Computed values

crystal; space group; system; theory; remark; result; measured
Sc5AlN6; P4/mmm; -; r²SCAN; -; formation energy -2.03 eV/atom; -
ScHfIrCo; F-43m; +2% biaxial strain in the (110) plane, other dimensions held; PBEsol; -; magnetic moment 0.23 μB/atom; -
Zr8Ru3Pd; P4/mmm; on the lattice of Ti8Ru3Pd; PBEsol; -; "density of states within about 0.4 eV of the Fermi level 0.634 states/eV per atom; shear modulus (Hill average) 103.4 GPa; Young's modulus (Hill average) 279.4 GPa; elastic constant C11 476.7 GPa; elastic constant C12 253.7 GPa; elastic constant C13 253.2 GPa"; -
CsRbMgI4; Cmmm; -; vdW-DF2; -; "hole mass (harmonic mean over directions) 1.217 m_e; energy relative to the I4mm order -0.087 meV/atom"; -
GeC; R3m; -; r²SCAN; -; calculated band gap 2.32 eV; -
Ga2Al2N3Sb; R3m; -; r²SCAN; -; formation energy -0.65 eV/atom; -
Li6AsP; P-6m2; -; BEEF-vdW; -; volume 15.1 Å³/atom; -
C16H6S6; C2/c; at 1 GPa; r2SCAN+D3(BJ); -; "longest distance from H to its first shell of neighbours 1.081 Å; change in volume -5.848 %"; -
VMnFeGa; F-43m; +3.6% uniaxial strain along [111], other dimensions held; PBEsol; -; magnetic moment 0.24 μB/atom; unstrained VMnFeGa (alloy, disordered L2_1-type Heusler, Fe/Mn mixed 50:50, Fm-3m): saturation moment per atom = 0.23 μB (5 K, isothermal magnetization)
W3Pt2Ni; P4/mmm; -; HSE03; -; bulk modulus 314 GPa; -
FeCo3Ni; Pmm2; -; HISS; not the ground state; calculated band gap 0.00 eV; -
Mg2GeTe4; I-42m; -; WC; -; electron effective mass 0.60 m_e; -
BaSrAu3Pb4As; Pmm2; -; HSE06; -; volume 28.7 Å³/atom; -
RhSn4; P3_121; biaxially strained by +1% in the (11-20) plane; r²SCAN; -; "density of states within about 0.4 eV of the Fermi level 0.293 states/eV per atom; energy relative to the unstrained cell 2.048 meV/atom; mean in-plane stress, positive in tension 1.404 GPa"; -
MgCoPt2B; P4/mmm; -; LDA; -; formation energy -0.40 eV/atom; -
Ni; -; -; EAM (force field); -; volume 10.9 Å³/atom; volume = 10.94 Å³/atom (293 K, diffraction)
ZrPdGa; P63/mmc; -; PBEsol; -; lowest optical phonon at the zone centre (negative if imaginary) 92.88 cm⁻¹; -
Zr2Co2Li; Immm; -3% uniaxial strain along [010], other dimensions held; PET-OMat-S (machine-learned potential); -; "energy relative to the unstrained cell 7.867 meV/atom; uniaxial stress, positive in tension -5.542 GPa"; -
MgCu5S3Te3; P3m1; -; MACE-MPA-0 (machine-learned potential); -; "shear modulus (Hill average) 9.58 GPa; Young's modulus (Hill average) 27.10 GPa; elastic constant C11 63.63 GPa; elastic constant C12 49.28 GPa; elastic constant C13 39.84 GPa; elastic constant C33 87.83 GPa"; -
TaTiCo4Al2; P4/mmm; -; LDA; -; "density of states within about 0.2 eV of the Fermi level 0.872 states/eV per atom; spin polarisation near the Fermi level 1.82 %; largest spin moment on one atom 0.477 μB"; -
HfPdAuAl; F-43m; -; SCAN; -; "density of states within about 0.2 eV of the Fermi level 0.413 states/eV per atom; mean Fermi velocity 6.518 10⁵ m/s"; -
β-Li3N; -; -; HLE16; -; electron effective mass 0.42 m_e; -
Ca4Ni4Si3Ge; R3; biaxially strained by +1.5% in the (0001) plane; PBEsol; -; "density of states within about 0.4 eV of the Fermi level 0.395 states/eV per atom; energy relative to the unstrained cell 3.526 meV/atom; mean in-plane stress, positive in tension 1.913 GPa"; -
Mg2PbCl6; P-31m; biaxially strained by -1.5% in the (0001) plane; HSE06; -; volume 25.1 Å³/atom; -
BaRh2Bi2; I4/mmm; -; PBEsol; -; formation energy -0.39 eV/atom; -
Mn2Au10AlIn; I4/mmm; nonmagnetic calculation; PBEsol; -; "lattice constant a 5.593 Å; lattice constant c 15.77 Å; density 14.95 g/cm³; mean distance to the nearest neighbour 2.749 Å"; -
RbCoC4O4; I-4; at the lattice parameters of CsCoC4O4; r²SCAN; -; "mean distance to the nearest neighbour 1.408 Å; mean distance from the Rb site to its 4 nearest neighbours 2.986 Å"; -
hexagonal WC; -; uniaxial strain ∥ [1-100]: +1.2%; r²SCAN; -; mean transverse strain -0.251 %; -
CdClI; C2/m; -; optB88-vdW; doubtful; hole mass (harmonic mean over directions) 0.777 m_e; -
PtPd2Al; Fmmm; uniaxial strain ∥ [100]: -1%; r²SCAN; -; "density of states within about 0.2 eV of the Fermi level 0.570 states/eV per atom; energy relative to the unstrained cell 0.267 meV/atom; uniaxial stress, positive in tension -0.490 GPa"; -
Ta5Nb3; P4/mmm; -; r²SCAN; -; density of states within about 0.2 eV of the Fermi level 1.390 states/eV per atom; -
Co7Ni5; Pmm2; uniaxial strain ∥ [001]: +2%; EAM (force field); -; volume 11.1 Å³/atom; -